{"formula": "orthorhombic SrGa2Te4", "sg": "Cccm", "case": "Ba incorporated on the Sr sublattice (Ba_Sr), 1 out of 4", "xc": "revPBE0", "calculated largest spacing between adjacent energy levels near the Fermi level [eV]": 1.979, "calculated occupied-unoccupied gap [eV]": 1.979, "measured": "undoped SrGa2Te4 (I4/mcm): band gap 0.93 eV (powder, 295 K, diffuse reflectance)"}
{"formula": "Sb2STe2", "case": "neutral S vacancy (3-fold site) in a sheet, 40-atom cell", "xc": "TASK", "remark": "doubtful: the cells may differ in a second way, such as a distortion that only some of them made, so their differences needn't come from the stated change", "calculated largest spacing between adjacent energy levels near the Fermi level [eV]": 1.575, "calculated occupied-unoccupied gap [eV]": 1.575}
{"formula": "trigonal CsK2Br3", "sg": "P-3m1", "case": "neutral Br-site vacancy (V_Br) (next to 3 Cs and 3 K), periodic cell with 24 atoms", "xc": "HSE06", "calculated largest spacing between adjacent energy levels near the Fermi level [eV]": 4.205, "calculated occupied-unoccupied gap [eV]": 0.312, "total magnetization of the cell [Bohr magnetons]": 1, "largest local magnetic moment (spin contribution) [Bohr magnetons]": 0.021}
{"formula": "cubic Li9NS3", "sg": "Pm-3m", "case": "neutral N on the S site (N_S), periodic cell with 52 atoms", "xc": "HSE06", "calculated largest spacing between adjacent energy levels near the Fermi level [eV]": 1.742, "calculated occupied-unoccupied gap [eV]": 1.568, "total magnetization of the cell [Bohr magnetons]": 1, "largest local magnetic moment (spin contribution) [Bohr magnetons]": 0.728}
{"formula": "monoclinic YSeO3F", "sg": "P21/m", "case": "As incorporated on the O sublattice (As_O) (3-fold site), 8.33% As doping", "xc": "RS-DDH", "remark": "doubtful", "calculated largest spacing between adjacent energy levels near the Fermi level [eV]": 3.239}
{"formula": "tetragonal Al3NP2", "sg": "P-4m2", "xc": "rev-vdW-DF2", "calculated largest spacing between adjacent energy levels near the Fermi level [eV]": 0.444, "calculated occupied-unoccupied gap [eV]": 0.444}
{"formula": "triclinic La6OsI10", "sg": "P-1", "case": "neutral Os self-interstitial (Os_i), periodic cell with 34 atoms", "xc": "N12-SX", "remark": "doubtful: a hybrid seldom loses a moment, so this one has probably kept a false state from its start", "calculated largest spacing between adjacent energy levels near the Fermi level [eV]": 0.634, "calculated occupied-unoccupied gap [eV]": 0.634, "total magnetization of the cell [Bohr magnetons]": 0.000, "largest local magnetic moment (spin contribution) [Bohr magnetons]": 0.083}
{"formula": "rhombohedral K3B6O10Cl", "sg": "R3m", "xc": "LDA", "calculated largest spacing between adjacent energy levels near the Fermi level [eV]": 5.114, "calculated occupied-unoccupied gap [eV]": 5.114}
{"formula": "21R-SiC", "sg": "R3m", "case": "Mg substituting for Si (site 3 of 7), 3.57% Mg", "xc": "HSE06", "remark": "doubtful: the moment doesn't fit the electron count, so bands are partly filled on this k-mesh", "calculated largest spacing between adjacent energy levels near the Fermi level [eV]": 1.208, "calculated occupied-unoccupied gap [eV]": 0.000, "total magnetization of the cell [Bohr magnetons]": 1, "largest local magnetic moment (spin contribution) [Bohr magnetons]": 0.153, "measured": "undoped SiC (21-layer polytype, R3m): band gap 2.85 eV (the lowest indirect exciton gap, at an unstated temperature)"}
{"formula": "GaAl4PAs4", "sg": "P1", "xc": "AM05", "calculated largest spacing between adjacent energy levels near the Fermi level [eV]": 1.373, "calculated occupied-unoccupied gap [eV]": 1.373}
{"formula": "rock-salt InN", "case": "Mg incorporated on the In sublattice (Mg_In), 25% Mg doping", "xc": "PBEsol", "calculated largest spacing between adjacent energy levels near the Fermi level [eV]": 0.282, "calculated occupied-unoccupied gap [eV]": 0.000, "measured": "undoped InN (phase not stated): band gap 0.7 eV (approximate, revised value)"}
{"formula": "ferroelectric LiNbO3", "sg": "R3c", "case": "Ge substituting for Li, 1 in 8", "xc": "HSE06", "calculated largest spacing between adjacent energy levels near the Fermi level [eV]": 2.418, "calculated occupied-unoccupied gap [eV]": 0.000, "measured": "undoped LiNbO3 (trigonal, R3c): band gap 4.2 eV (single crystal)"}
{"formula": "Y2I2Cl", "sg": "C2/m", "case": "Zr substituting for Y (next to 1 Cl), 1 in 12", "xc": "RS-DDH", "calculated largest spacing between adjacent energy levels near the Fermi level [eV]": 1.203, "calculated occupied-unoccupied gap [eV]": 1.203, "total magnetization of the cell [Bohr magnetons]": 1, "largest local magnetic moment (spin contribution) [Bohr magnetons]": 0.621}
{"formula": "hexagonal Na3TeH", "sg": "P63/mmc", "case": "Se incorporated on the Te sublattice (Se_Te), 1 out of 6", "xc": "HSE06", "calculated largest spacing between adjacent energy levels near the Fermi level [eV]": 3.378, "calculated occupied-unoccupied gap [eV]": 3.378}
{"formula": "monoclinic In3Ga3P5As", "sg": "Pm", "xc": "PBEsol", "calculated largest spacing between adjacent energy levels near the Fermi level [eV]": 0.398, "calculated occupied-unoccupied gap [eV]": 0.398}
{"formula": "InGa4Al3Se8", "sg": "P3m1", "xc": "HISS", "calculated largest spacing between adjacent energy levels near the Fermi level [eV]": 1.989, "calculated occupied-unoccupied gap [eV]": 1.989}